DFT results

According to GGA-PBE, AgCu3O8 in Amm2 has a mean atomic volume of 11.8 Å³ per atom. At the r²SCAN level, trigonal AuCuSnBi in P3m1 (biaxially strained by -1% in the (11-20) plane) shows a mean atomic volume of 22.0 Å³ per atom. At the PET-MAD-S 1.6 (machine-learned potential) level, monoclinic Tl2Y2S3O in Pm shows a mean atomic volume of 24.7 Å³ per atom. At the GGA-PBE level, rhombohedral ZnTiCO in R3m (biaxially strained by +1% in the (10-10) plane) shows a mean atomic volume of 13.0 Å³ per atom. According to GGA-PBE, wurtzite SiGe has a mean atomic volume of 22.1 Å³ per atom. According to PET-OMat-S+D3(BJ) (machine-learned potential), B20 ruthenium monosilicide has a mean atomic volume of 12.8 Å³ per atom. According to GGA-PBE, monoclinic Rb2SrPbBr6 in P2_1/c has a mean atomic volume of 40.0 Å³ per atom. At the GGA-PBEsol level, NaTlZn2F6 in Pmm2 (at 7.5 GPa) shows a mean atomic volume of 12.4 Å³ per atom. According to GGA-PBEsol, SnSi3 in P3m1 has a mean atomic volume of 23.1 Å³ per atom. According to GGA-PBE, tetragonal barium indium niobate (Ba2InNbO6) in P4/mmm has a mean atomic volume of 14.8 Å³ per atom. According to rev-vdW-DF2, hexagonal BiNbC2 in P6_3mc has a mean atomic volume of 19.4 Å³ per atom. When unstrained Se (P3121) is measured, the volume is 27.26 Å³/atom (diffraction). At the revPBE+D3(BJ) level, Se in P3121 (+1.2% biaxial strain in the (0001) plane) shows a mean atomic volume of 23.5 Å³ per atom. According to PET-MAD-S 1.6 (machine-learned potential), InNbS4 in R-3m has a mean atomic volume of 20.4 Å³ per atom. At the r²SCAN level, trigonal YAl5N6 in P-3m1 (pressure: 8 GPa) shows a mean atomic volume of 9.0 Å³ per atom. At the PET-OMAD-S (machine-learned potential) level, ScOH in Fddd (at 9 GPa) shows a mean atomic volume of 10.4 Å³ per atom. At the MACE-MPA-0 (machine-learned potential) level, rhombohedral InAlSb2 in R3m (pressure: 0.5 GPa) shows a mean atomic volume of 32.5 Å³ per atom.